Computed values

Formula & Space group & Case & Functional & Remark & Result & lab value \\
\hline
MoN3TaW & R3, rhombohedral & - & PBE & - & elastic constant C33 724.8 GPa; elastic constant C44 145.4 GPa; Poisson's ratio (Hill average) 0.276; longitudinal speed of sound in a polycrystal 6.716 km/s; transverse speed of sound in a polycrystal 3.738 km/s; elastic Debye temperature 566.2 K & - \\
H8SbTa & Pmmm, orthorhombic & - & LDA & - & density of states within about 0.2 eV of the Fermi level 0.266 states/eV per atom & - \\
Ga3AlSbPAs2 & Pm & -1.5% biaxial strain in the (001) plane & PBEsol & doubtful & hole mass (harmonic mean over directions) 0.136 m_e & - \\
hafnium dioxide (HfO2) & P42/nmc, tetragonal & - & GW (G0W0@LDA) & - & theoretical smallest direct gap 6.597 eV & HfO2 (monoclinic, P21/c): smallest direct gap = 5.61 eV (powder, 300 K, diffuse reflectance) \\
iron dichloride (FeCl2) & C2/m, monoclinic & +1.5% biaxial strain in the (001) plane & PBEsol & not the ground state & largest spin moment on one atom 3.364 μB & unstrained FeCl2 (R-3m): ordered moment = 4.2 μB (for Fe, 4.2 K) \\
Mo2NbW2 & Fmm2, orthorhombic & - & PBE & - & density of states within about 0.2 eV of the Fermi level 0.491 states/eV per atom & - \\
vacancy-ordered double perovskite rubidium hexabromostannate(IV) & - & on the lattice of Cs2SnBr6 & PBEsol & without LO-TO splitting & highest zone-center phonon 206 cm⁻¹ & - \\
CoHfSi & F-43m, cubic & -2.25% biaxial strain in the (110) plane & PBE & - & density of states within about 0.2 eV of the Fermi level 1.452 states/eV per atom; mean Fermi velocity 1.735 10⁵ m/s; spin polarisation near the Fermi level -20.10 %; largest spin moment on one atom 0.323 μB & - \\
CaCu5-type LaCo5 & P6/mmm & at 12 GPa & PBEsol & - & density of states within about 0.2 eV of the Fermi level 1.518 states/eV per atom; spin polarisation near the Fermi level -68.88 %; largest spin moment on one atom 1.353 μB & LaCo5 (P6/mmm) at ambient pressure: ordered moment = 1.76 μB (for Co, 293 K, time-of-flight neutron powder diffraction) \\
As4Fe12Nd2P3 & P-6, hexagonal & - & PBE & - & formation energy -0.47 eV per atom & - \\
ReSnTe4 & P-6m2, hexagonal & - & optB88-vdW & - & density of states within about 0.2 eV of the Fermi level 0.759 states/eV per atom & - \\
Pb4S3Se & R-3m, rhombohedral & - & r2SCAN & - & theoretical band gap 0.75 eV & - \\
alpha′-Ag3In & Pm-3m & +0.5% biaxial strain in the (110) plane & SevenNet-l3i5 (machine-learned potential) & - & volume 19.1 Å³ per atom & unstrained Ag3In (Pm-3m): volume = 17.79 Å³/atom (diffraction) \\
SeTe3W2 & P3m1, trigonal & +1.2% biaxial strain in the (0001) plane & rVV10 & - & energy relative to the unstrained cell 3.404 meV/atom; mean in-plane stress, positive in tension 1.771 GPa & - \\
MgSe3Zn2 & Imm2, orthorhombic & +4.5% uniaxial strain along [001] & r2SCAN & - & volume 24.1 Å³ per atom & - \\
CuMnO2 & P-1, triclinic & at 5 GPa & LAK & - & theoretical band gap 0.84 eV & - \\